First-principles data

Crystal, Symmetry, Case, Theory, Remark, Result, experiment
P4S5, P21/m, -, r2SCAN, -, net magnetization 0.0 μB/atom, -
Ga2(NH2)Cl4, P1, -, "an optimally tuned hybrid (PBE-based, with a spin-orbit correction)", -, calculated direct–fundamental bandgap difference (optimally tuned hybrid functional) 0.16 eV, -
BaTaNbO6, Pc, -, "r2SCAN, of the electrons alone, at long wavelengths", -, refractive index (RI) 2.164; birefringence 0.212, -
LiGa2SbO6, R3, -, PBE, -, formation energy from the elements -1.7 eV/atom, -
NbSe2Cl2, C2/m, -, r2SCAN+D4, -, volume per atom 24 Å³/atom, NbSe2Cl2 (P-1): volume 23.68 Å³/atom (diffraction)
KZnSb, P63/mmc, temperature: 300, Boltzmann equation in PET-MAD (on a structure that the potential relaxed and DFT didn't), -, isotropic average of the lattice thermal conductivity κl at 300 K from MLP-based BTE calculations 3.57 W/(m·K), -
Ra3SnS4, Cmc21, -, r2SCAN+rVV10, -, conduction-band effective mass 0.88 m_0, -
monoclinic HfO2, P21/c, -, r2SCAN, -, volume per atom 12 Å³/atom, volume 11.53 Å³/atom (diffraction)
TlPbOF, Pmc21, -, r2SCAN+rVV10, -, low-frequency dielectric constant 28, -
SrPbTi2O6, Pmc21, -, r2SCAN, -, net magnetization 0.0 μB/atom, -
cubic ZrN, -, -, PBEsol, -, calculated density 7.41 g cm⁻³; D(EF) 0.33 per eV per atom, "density 7.3 g/cm³ (rocksalt, X-ray density)"
Tl2Se3(PF6)2, P1, -, HSE06, -, calculated smallest direct gap 2.61 eV; calculated density 3.91 g cm⁻³, -
Pb2ThO4, I4/mmm, -, DD-r2SCANH with spin-orbit coupling, -, Eg^dir − Eg (DD-r2SCANH) 0.17 eV, -
Li2In3, P4/mbm, -, r2SCAN, -, calculated band-gap energy 0.0 eV, -
CaGeP2S6, P21, -, r2SCAN+rVV10, -, formation energy from the elements -0.8 eV/atom, -
MgBeN, R-3m, -, r2SCAN+rVV10, -, lowest principal plasma energy 1.06 eV; solar absorptance αs (flat surface) 48 %; plasmonic FOM (−Re ε/Im ε) at 633 nm 0.81; spectral reflectance at 633 nm 58 %, -
Ba2Bi2O5, Pbam, -, r2SCAN, without LO-TO splitting, highest optical phonon frequency at Γ 588 cm⁻¹, -
La2PCl, R-3m, -, r2SCAN+rVV10, -, volume per atom 27 Å³/atom, -
LiCuMgTe2, P3m1, -, r2SCAN+rVV10, -, net magnetization 0.0 μB/atom, -
Ca2MgPd2, Immm, -, r2SCAN, -, formation energy from the elements -0.7 eV/atom, -
ordered Hf0.5Zr0.5O2, Pc, -, r2SCAN, without LO-TO splitting, highest optical phonon frequency at Γ 732 cm⁻¹, -
YNb4TcOs4, P4/mmm, -, PBEsol, -, formation energy from the elements -0.2 eV/atom, -
LaCoH6, R-3m, -, r2SCAN, -, net magnetization 0.0 μB/atom, -
KBi(IO3)4, Cc, -, r2SCAN+rVV10, -, volume per atom 16 Å³/atom, -